Computed values

* SrPd5 in P6/mmm: GGA-PBEsol formation energy -0.3 eV per atom
* L12 TiPd₃: MACE-MPA-0 (machine-learned potential) formation energy -0.6 eV per atom [experiment: TiPd3 (P63/mmc): formation enthalpy -260 kJ/mol, or -0.6737 eV/atom (powder, direct synthesis calorimetry)]
* In2AlGaTe4 in C2: PET-MAD-S 1.6 (machine-learned potential) (remark: doubtful: it relaxed to a cell whose proportions differ from the given one's by over 8%) formation energy -0.4 eV per atom
* Cu₂AlSi₂ in P-3m1: optB86b-vdW formation energy 0.1 eV per atom
* AgH4MoNS4 in I-4: MS2 (remark: doubtful: it includes the strain energy of another functional's geometry) formation energy -0.4 eV per atom
* Sc₅YO₉ in P31m: r2SCAN+D3(BJ) formation energy -3.8 eV per atom
* VSnS2Se2 in P-3m1: LDA (remark: doubtful: it includes the strain energy of another functional's geometry) formation energy -0.5 eV per atom
* WTlOI₂Br₂ in C2/m: optB86b-vdW (remark: doubtful: it includes the strain energy of another functional's geometry) formation energy -1.1 eV per atom
* Ti₄ZnPd in Cmmm: RPA@r2SCAN formation energy -0.3 eV per atom
* K₂S₂O₅ in P2₁/m: MACE-MPA-0 (machine-learned potential) formation energy -1.7 eV per atom [experiment: formation enthalpy -1534 kJ/mol (298.15 K, National Bureau of Standards evaluation of thermochemical measurements)]
* WRuCoIr in Pmmm: LDA (remark: doubtful: it includes the strain energy of another functional's geometry) formation energy -0.2 eV per atom
* BaSr₃Ga₄Si₄ in P-6m2: HSE formation energy -0.5 eV per atom
* Au₃AgBi₂ in I4/mmm: r²SCAN formation energy 0.1 eV per atom
* Ti₃Mo₃SnGe in R3: optB88-vdW (remark: doubtful: it includes the strain energy of another functional's geometry) formation energy -0.2 eV per atom
* MgAg₂SiTe₄ in I-42m: HSE formation energy -0.4 eV per atom
* Mg₃Cd₃HfO₈ in C2/m: r2SCAN+D3(BJ) (remark: doubtful: it includes the strain energy of another functional's geometry) formation energy -2.3 eV per atom
* TaNb₃C₄ in I4/mmm: r²SCAN formation energy -0.7 eV per atom
* wurtzite HgS in P63mc: HSE (remark: doubtful: it includes the strain energy of another functional's geometry) formation energy -0.2 eV per atom [experiment: HgS (P3121): formation enthalpy -58.2 kJ/mol, or -0.302 eV/atom (298 K, red form)]
* Si₅C₄Ge in Cm: GGA-PBEsol formation energy 0.0 eV per atom
* Sc₄IrZn₃ in P4/mmm: r²SCAN formation energy -0.6 eV per atom
* KTaAs₂ in I-42d: WC formation energy -0.1 eV per atom
* V₈Pd in I4/mmm: GGA-PBEsol formation energy -0.1 eV per atom
* Sn5S4Se in R-3m: LDA formation energy -0.5 eV per atom
* W₂NbSb in P4₂/mmc: GGA-PBEsol formation energy 0.1 eV per atom